First-principles data

Calculations on ordered Zr₀.₅Ti₀.₅Co₂ [F4̄3m] with r²SCAN yield a compression modulus of 170 GPa.
Calculations on LiAg16Cu7P8S32 [I-4] with r²SCAN yield a compression modulus of 65 GPa.
With r²SCAN, we obtain for Ti₂PbO₆ [Pbcn] a compression modulus of 187 GPa.
As measured, Ni2SiO4 (Pnma) has a bulk modulus of 163 GPa (olivine, single crystal, 300 K, high-pressure single-crystal XRD). Calculations on liebenbergite (nickel(II) orthosilicate) with r²SCAN yield a compression modulus of 165 GPa.
With r²SCAN+U, we obtain for Ca15Cu16FeO32 [I4/mmm] a compression modulus of 137 GPa.
Calculations on ZnCd₂Hg₂Te₅ [C2] with r²SCAN yield a compression modulus of 42 GPa.
In experiments on SrTiO3 (Pm-3m), the bulk modulus is 173.3 GPa (cubic perovskite). With r²SCAN+U, we obtain for cubic STO [Pm3̄m] a compression modulus of 189 GPa.
With r²SCAN, we obtain for AlRe₃Hf₄ [Pmmm] a compression modulus of 186 GPa.
Calculations on HfGe₂O₆ [C2/c] with r²SCAN+rVV10 yield a compression modulus of 89 GPa.
With r²SCAN+rVV10, we obtain for PbHfS3 [Pnma] a compression modulus of 39 GPa.
Calculations on Os₂YSiC [Cmcm] with r²SCAN+rVV10 yield a compression modulus of 228 GPa.
Calculations on Be₅Co₃ [Cmmm] with r²SCAN yield a compression modulus of 193 GPa.